Computed values

1. BaTi2PdAs4 [P-1, triclinic]: r2SCAN meta-GGA volume 21.6 A^3/atom
2. Cu2O [Fd-3m, cubic]: r2SCAN+rVV10 volume 24.2 A^3/atom [experimental value: Cu2O (Pn-3m): volume = 12.96 Å³/atom (diffraction)]
3. Mo5NiP2 [P1, triclinic], non-spin-polarized: r2SCAN+rVV10 volume 13.7 A^3/atom
4. Sr5As2O2 [Pbam, orthorhombic]: r2SCAN meta-GGA volume 25.5 A^3/atom